Computed values

hybrid DFT (HSE06) gives Nb4 Pd1 (No. 12) a computed band-gap energy of 0.0 eV. r2SCAN0 gives Bi1 Sb1 Se1 Te2 (No. 10) a computed band-gap energy of 1.1 eV. r2SCAN+SOC predicts that As1 Cu1 Te1 (No. 164) has an average volume per atom of 25 A^3/atom. B1WC gives As1 In1 Li1 (No. 164) a computed Eg^dir of 0.635 eV. DFT (PBEsol) gives InGa3S2Te4 (P1) a longitudinal sound velocity vl (polycrystalline) of 3.022 km/s, a vt (polycrystal) of 1.778 km/s and a Debye temperature (elastic) of 190.5 K. vdW-DF3-opt1 predicts that La1 Nb1 O4 (No. 216) (remark: without LO-TO splitting) has a highest Γ-point phonon frequency of 919 cm^-1. Measurements on La1 Nb1 O4 (monoclinic fergusonite, C2/c) find a highest zone-centre phonon of 803.4 cm⁻¹ (powder, 300 K, Raman spectroscopy). PET-MAD-S 1.6 (machine-learned potential) predicts that BaAsH (R3m) (remark: without LO-TO splitting) has a highest Γ-point phonon frequency of 2029 cm^-1. rVV10 gives As2 S6 Ti1 (No. 146) (biaxially strained by -0.75% in the (0001) plane) an energy relative to the unstrained structure of 0.633 meV atom⁻¹ and an average of the two in-plane principal stresses (tension taken as positive) of -0.561 GPa.